Computed values

HfSiO4 (space group Ima2), +1% [100] uniaxial strain, lateral dimensions fixed | DFT (PBE) | effective mass of electrons: 0.78 mₑ
Li5Ni2O2F5 (space group I4/mmm) | PBE+U | E_f: -2.61 eV atom⁻¹
Mo4W4Nb3Ta (space group Cm), [100] axis strained uniaxially by +1.5% | DFT (PBE) | d_max from Ta to its first coordination shell: 2.813 Å | average transverse strain: -0.464 %
CrCl3, 2D form, strained +3% along both in-plane axes | DFT (PBE) | ionization potential (IP): 6.81 eV
NbWS4 (space group P-6m2), +1.6% biaxial strain in the (0001) plane, other dimensions held | rev-vdW-DF2 | nearest-neighbor distance averaged over all atoms: 2.458 Å | distance from tungsten to the closest atom in its first coordination shell: 2.444 Å | d_max from W to its first coordination shell: 2.444 Å
SnTi2Sr3O9 (space group P4/mmm), +2.4% [100] uniaxial strain, lateral dimensions fixed | DFT (PBE) (remark: doubtful) | harmonic mean of the directional hole effective masses: 1.216 mₑ
InNbO3 (space group R32), on the lattice of InVO3 | r2SCAN meta-GGA | electronic density of states near the Fermi level (within about 0.2 eV): 0.316 states/eV per atom
alpha-quartz SiO2 (space group P3121), -3% biaxial strain in the (0001) plane | PET-OMat-S (machine-learned potential) | atomic volume: 12.6 Å³/atom [expt.: unstrained SiO2 (P3121): volume 12.62 Å³/atom (diffraction)]
Sn8CuCo (space group C222) | DFT (PBEsol) | E_f: -0.07 eV atom⁻¹
AgBSi (space group P63/mmc), at 2.5 GPa | optB86b-vdW | electronic density of states near the Fermi level (within about 0.2 eV): 0.150 states/eV per atom
MoWV2Te8 (space group P3m1) | DFT (PBE) | electronic density of states near the Fermi level (within about 0.4 eV): 0.333 states/eV per atom | spin polarization near the Fermi level: -16.56 % | largest single-site spin moment (m_max): 0.792 Bohr magnetons
Co3NiTi2 (space group Amm2), on the lattice of Co3NiIn2 | DFT (PBE) | magnetic moment: 0.37 μB/atom
HfSiCSn (space group P3m1) | PET-OMat-S (machine-learned potential) | lowest optical-branch frequency at the BZ center (negative for an imaginary mode): -47.41 cm^-1
FeNaO2 (space group C2/m), [001] axis strained uniaxially by -2% | DFT (PBEsol) | atomic volume: 10.3 Å³/atom [expt.: unstrained FeNaO2 (Pna21): volume 13.60 Å³/atom (diffraction)]
CrRe2 (space group P-3m1) | MACE-MPA-0 (machine-learned potential) | atomic volume: 14.2 Å³/atom
GaB3N2P2 (space group P3m1) | DFT (PBEsol) | calculated band gap Eg: 0.53 eV
Ga2TeSe (space group P-6m2), -3% uniaxial strain along [1-100] | MACE-MPA-0+D3(BJ) (machine-learned potential) | energy difference ΔE with respect to the unstrained lattice: 5.006 meV/atom | uniaxial stress (tension positive): -1.961 GPa
HfCo2SiGe (space group Pbcm) | DFT (PBE) | largest single-site spin moment (m_max): 0.000 Bohr magnetons
GeNiSi (space group F-43m), biaxially strained by +1% in the (001) plane | DFT (PBEsol) | atomic volume: 14.3 Å³/atom
SnSiO4 (space group Pc) | HSE06@PBE | calculated band gap Eg: 4.42 eV
CuAl2 (space group P-3m1), [1-100] axis strained uniaxially by +1.5% | r2SCAN meta-GGA (remark: without LO-TO splitting) | highest optical phonon frequency at Γ: 356 cm^-1
Ga2Sc3N5 (space group C2/m) | PET-OMAD-S (machine-learned potential) (remark: without LO-TO splitting) | highest optical phonon frequency at Γ: 672 cm^-1
Si3GeSn2 (space group Cm), [001] axis strained uniaxially by -2.25% | MACE-MPA-0 (machine-learned potential) | energy difference ΔE with respect to the unstrained lattice: 2.986 meV/atom | uniaxial stress (tension positive): -1.670 GPa
W4S5Se3 (space group Cm), ordering with Cm symmetry, 25% of pairs unlike | r2SCAN+D3(BJ) | mass density: 8.281 g/cm3 | nearest-neighbor distance averaged over all atoms: 2.436 Å | lattice parameter a: 25.96 Å | lattice parameter b: 3.217 Å | c: 5.569 Å | interaxial angle β in the conventional cell: 102.4 deg